DFT results

At the HSE06+D3 level, cubanite (CuFe₂S₃) (remark: D3 may have made this false) shows a cell parameter a of 6.178 Å, a unit-cell edge length b of 11.031 Å and a unit cell dimension c of 6.440 Å. Experimentally, it has a = 6.459, b = 11.104, c = 6.22 Å (orthorhombic cubanite, single crystal, 300 K, Pcmn setting, single-crystal X-ray diffraction, on the paper's own axes).
At the RPBE level, marcasite-type OsP₂ shows a formation energy of -0.48 eV per atom. Measurements on it find a formation enthalpy of -33 kcal/mol, or -0.477 eV/atom (298 K).
According to revPBE+D3, A15 Zr₃Au (space group Pm3̄n, no. 223) has a cell parameter a of 5.422 Å. Experimentally, it has a = 5.482 Å (A15).
At the revPBE level, CoSb₃ skutterudite shows a sound velocity, longitudinal of 4.60 km/s, a transverse sound velocity vt of 2.77 km/s and a θD of 314 K. Measurements on it find a longitudinal speed of sound of 4590 m/s (skutterudite), a transverse speed of sound of 2.64 km/s and a Debye temperature of 307 K (skutterudite).
At the HSE level, α-CuN₃ shows a formation energy of 0.62 eV per atom. As measured, it has a formation enthalpy of 67.23 kcal/mol.
At the PET-MAD, harmonic, on a structure that the potential relaxed and DFT didn't level, K₄Nb₆O₁₇ (space group Pna2₁, no. 33) (remark: without LO-TO splitting) shows a maximum zone-center phonon frequency (no LO-TO splitting) of 907 cm^-1.
According to HSE06+D3, beta-CdP₂ has a V/N of 22.4 Å³ per atom. Experiment gives it a volume of 23.04 Å³/atom (diffraction).
According to r²SCAN+D4, δ-Y₂S₃ has a V/N of 23.7 Å³ per atom. When it is measured, the volume is 23.57 Å³/atom (293 K, diffraction).
At the B3LYP level, Ba₂GaSe₄ (space group P2₁/c, no. 14) (structure relaxed with r2SCAN+rVV10) shows a calculated minimum direct energy gap of 2.32 eV. In the lab, it shows a band gap of 1.63 eV (UV/vis/NIR diffuse reflectance).
At the revTPSS level, PbTaSe₂ (space group P6̄m2, no. 187) shows a formation energy of -0.67 eV per atom.
At the r²SCAN+D4 level, Be₂SiO₄ (space group R3̄, no. 148) shows a formation energy of -3.06 eV per atom. Experimentally, it has a formation enthalpy of -512.5 kcal/mol, or -3.175 eV/atom (phenacite, 298 K).
At the optB88-vdW level, AgAuTe₄ (space group P2/c, no. 13) (remark: without LO-TO splitting) shows a maximum zone-center phonon frequency (no LO-TO splitting) of 159 cm^-1. Measurements on AgAuTe4 (P2/c) find a highest zone-centre phonon of 158 cm⁻¹ (300 K, polarized Raman).
At the PBE0 level, 1T-ZrS2 (space group P-3m1) (remark: the highest polar mode's) shows an ωTO(Γ) of 343 cm^-1.
According to r²SCAN0, MgNb₂O₆ (space group Pbcn, no. 60) has a formation energy of -3.03 eV per atom. In the lab, it shows a formation enthalpy of -2576 kJ/mol, or -2.966 eV/atom (powder, DSC heat of reaction of MgO with Nb2O5).
According to HSE, α-ZrW₂O₈ has an elastic stiffness c33 of 157 GPa, an elastic stiffness c44 of 29.8 GPa and an elastic stiffness c66 of 29.8 GPa. Experiment gives it a C44 of 27.4 GPa (alpha, cubic, 300 K, resonant ultrasound).
At the GGA-PBE level, 2H-WSe₂ (space group P6₃/mmc, no. 194) (remark: without LO-TO splitting) shows a maximum zone-center phonon frequency (no LO-TO splitting) of 299 cm^-1. Measurements on it find a highest zone-centre phonon of 310 cm⁻¹ (resonant Raman scattering).
At the GGA-PBE level, Fe₂B₂O₅ (space group P1̄, no. 2) shows a formation energy of -1.69 eV per atom.
At the PBE+D3 level, CsCl-type TlBr (remark: D3 may have made this false) shows a high-frequency dielectric constant of 5.56. When TlBr (Pm-3m) is measured, the electronic permittivity is 5.64 (2 K).
At the HSEsol level, ZrCl₄ (space group P2/c, no. 13) shows a calculated bandgap of 5.04 eV.
At the vdW-DF2 level, alpha-V2O5 (space group Pmmn) shows a V/N of 13.8 Å³ per atom. As measured, it has a volume of 12.91 Å³/atom (diffraction).
According to r²SCAN, orthorhombic perovskite LaGaO₃ has a formation energy of -2.97 eV per atom.
According to B3LYP, ZnAs (space group Pbca, no. 61) (using the r²SCAN-relaxed structure) has a calculated minimum direct energy gap of 1.61 eV.
At the r²SCAN+rVV10 level, PbBiO₂Cl (space group Cmcm, no. 63) shows an atomization energy per atom of 4.03 eV per atom.
According to r²SCANh, BaTi₅O₁₁ (space group P2₁/c, no. 14) has a V/N of 11.8 Å³ per atom. Experimentally, it has a volume of 11.77 Å³/atom (diffraction).
At the BLYP level, Al₂SiO₄(OH)₂ (space group Pnma, no. 62) shows an elastic stiffness c33 of 253 GPa, an elastic stiffness c44 of 91.2 GPa and an elastic stiffness c66 of 86.1 GPa.
According to r²SCAN-L, α-WCl₆ has a cell parameter a of 6.212 Å and a unit cell dimension c of 17.025 Å. Experiment gives WCl6 (R-3) a = 6.088, c = 16.68 Å (α).
According to GGA-PBEsol, YAlO3 (space group Pnma) has a high-frequency dielectric constant of 4.16. Experimentally, YAlO3 (Pnma) has an electronic permittivity of 3.677 (orthorhombic distorted perovskite (Pbnm), single crystal, along a, 300 K, spectroscopic ellipsometry).
According to BLYP, Be (space group P6₃/mmc, no. 194) has a G (polycrystalline average) of 151 GPa, an E (polycrystalline average) of 320 GPa, an isotropic transverse contraction ratio of 0.0591, an elastic stiffness c11 of 299 GPa, an elastic stiffness c12 of 24.9 GPa and an elastic stiffness c13 of 21.4 GPa. When it is measured, the shear modulus is 140 GPa (polycrystal, extruded structural-grade beryllium), the Young's modulus is 303 GPa (fiber), the Poisson's ratio is 0.08 (I-70A commercial grade), the C11 is 292.3 GPa (hcp, single crystal, 298 K), the C12 is 26.7 GPa (single crystal, 298 K, adiabatic) and the C13 is 14 GPa (hcp, single crystal, 298 K).
According to HSE06+D3, malayaite (CaSnSiO₅) (remark: of the electrons alone, at long wavelengths) has an index of refraction of 1.76 and a birefringence of 0.0451. Measurements on CaSnSiO5 (C2/c) find a refractive index of 1.784 (malayaite, at 589 nm, single value given for biaxial mineral).
According to CAM-B3LYP, rock-salt RbCl (space group Fm-3m) (on the r2SCAN+rVV10 structure) has a calculated minimum direct energy gap of 9.20 eV. As measured, it has a band gap of 8.2 eV (NaCl type).
According to revPBE, PbHfO₃ (space group Pbam, no. 55) has a cell parameter a of 5.980 Å, a unit-cell edge length b of 11.885 Å and a unit cell dimension c of 8.317 Å. Experiment gives PbHfO3 (Pbam) a = 5.856, b = 11.729, c = 8.212 Å (100 K, diffraction, on the paper's own axes).
According to RPBE, BaMn₂Sb₂ (space group I4/mmm, no. 139) has a sound velocity, longitudinal of 3.18 km/s, a transverse sound velocity vt of 1.75 km/s and a θD of 189 K. Experimentally, BaMn2Sb2 (I4/mmm) has a Debye temperature of 202 K (tetragonal ThCr2Si2-type, calorimetric, heat capacity).